When Y2Zr2O7 (space group No. 12) is calculated with r2SCAN, the K0 is 106 GPa.
When TaNiS5 (space group No. 63) is calculated with r2SCAN+rVV10, the K0 is 46 GPa.
We ran r2SCAN on double perovskite Ba2YTaO6 (space group No. 225) and found that its K0 is 151 GPa. In experiments on Ba2YTaO6 (Fm-3m), the bulk modulus is 157 GPa (powder, synchrotron X-ray diffraction in a diamond anvil cell).
When PdB2S4O16 (space group No. 2) is calculated with r2SCAN+rVV10, the K0 is 29 GPa.